First-principles data

When MnPtGe in P63/mmc is calculated with PBEsol, the volume is 14.5 Å³ per atom.
In the lab, Co2P (Pnma) shows a volume of 10.92 Å³/atom (diffraction). We ran LDA on Co2P (cobalt phosphide) in No. 225 and found that its volume is 10.8 Å³ per atom.